intermetallic Mg4MnNi (#180)
functional: PBE
volume: 18.5 Å³ per atom

RuCu4Al10 (R-3m)
functional: PBEsol
volume: 15.9 Å³ per atom

ordered ZrGe0.5Si0.5O4 (#82), +1% (100) biaxial strain
functional: PET-OMat-S+D3(BJ) (machine-learned potential)
volume: 10.4 Å³ per atom

ordered In0.5Ga0.5S0.5Se0.5 (#187), -3% strain applied along the [1-100] axis
functional: PET-OMat-S+D3(BJ) (machine-learned potential)
volume: 24.9 Å³ per atom

intermetallic InCu2 (#191)
functional: r2SCAN
volume: 14.9 Å³ per atom

intermetallic NbCu (#166)
functional: PBE
volume: 15.5 Å³ per atom

CsCl-type TiRu, -2.4% strain applied along the [110] axis
functional: PW91
volume: 14.5 Å³ per atom
observed: unstrained TiRu (Pm-3m): volume 14.47 Å³/atom (diffraction)

t-HfO2
functional: PW91
volume: 11.3 Å³ per atom
observed: HfO2 (P21/c): volume 11.53 Å³/atom (diffraction)

double perovskite Ba2CoMoO6, +1% (001) biaxial strain
functional: PBEsol
volume: 12.9 Å³ per atom
observed: unstrained Ba2CoMoO6 (Fm-3m): volume 13.22 Å³/atom (diffraction)

aluminum sulfide (Al2S3) (#167)
functional: PBEsol
volume: 17.1 Å³ per atom

zinc-blende CdTe (#216), -0.5% strain applied along the [001] axis
functional: PBE
volume: 36.4 Å³ per atom
observed: unstrained CdTe (F-43m): volume 34.01 Å³/atom (diffraction)

hafnium nitride (Hf2N) (#136), +1.5% (001) biaxial strain
functional: PBEsol
volume: 15.3 Å³ per atom

magnesium cadmium zinc oxide (MgCdZnO3) (#156), -2% (11-20) biaxial strain
functional: PBEsol
volume: 10.5 Å³ per atom

Zr3CN (#160)
functional: PBEsol
volume: 14.7 Å³ per atom

tantalum niobium nitride (TaNb2N3) (#38), +1.5% strain applied along the [100] axis
functional: PBEsol
volume: 10.8 Å³ per atom

ordered WS0.75Se1.25 (#156), P3m1 chemical order, 15% hetero-pairs
functional: GFN1-xTB (tight binding)
volume: 18.1 Å³ per atom

GaAlAsSb (Pmm2)
functional: PET-OMAD-S (machine-learned potential)
volume: 25.7 Å³ per atom

In3P2As (#44)
functional: PBE
volume: 27.7 Å³ per atom

nickel oxide (NiO) (#129)
functional: rev-vdW-DF2
volume: 10.4 Å³ per atom
observed: NiO (Fm-3m): volume 9.12 Å³/atom (diffraction)

ordered Ge0.5Sn0.5S0.75Se0.25 (#6), P = 6 GPa
functional: PBE
volume: 21.2 Å³ per atom

cobalt silicide (CoSi) (#225)
functional: GFN1-xTB (tight binding)
volume: 13.0 Å³ per atom

1T-PtSe2 (P-3m1), -1.2% biaxial strain in the (0001) plane
functional: vdW-DF-C09
volume: 20.5 Å³ per atom
observed: unstrained PtSe2 (P-3m1): volume 20.18 Å³/atom (diffraction)

intermetallic CoAg2Cu (#160)
functional: LDA
volume: 13.5 Å³ per atom

ordered Sn0.25Si0.75O2 (#12), -1% strain applied along the [010] axis
functional: PET-MAD-S 1.6 (machine-learned potential)
volume: 8.7 Å³ per atom

YAlO3 (Cm)
functional: MACE-MPA-0 (machine-learned potential)
volume: 12.9 Å³ per atom
observed: YAlO3 (P63/mmc): volume 12.34 Å³/atom (diffraction)

lithium niobium copper oxide (Li4NbCu3O8) (#12)
functional: PBEsol
volume: 9.4 Å³ per atom

ZrWC2 (Pmm2)
functional: PET-MAD-S 1.6 (machine-learned potential)
volume: 11.9 Å³ per atom

cubic PbTiO3 (#221)
functional: LDA
volume: 11.7 Å³ per atom
observed: PbTiO3 (P4mm): volume 12.63 Å³/atom (diffraction)

lead zinc sulfide (PbZnS2) (#187)
functional: rev-vdW-DF2
volume: 28.3 Å³ per atom

ordered Mg0.25Cd0.25Zn0.5O (#38)
functional: PET-OMat-S (machine-learned potential)
volume: 14.0 Å³ per atom

ordered Zr0.2Ti0.8N (#87), -1% (001) biaxial strain
functional: r2SCAN
volume: 9.9 Å³ per atom

Ti6AlSiC4 (#187), -1% strain applied along the [1-100] axis
functional: PET-OMat-S (machine-learned potential)
volume: 12.4 Å³ per atom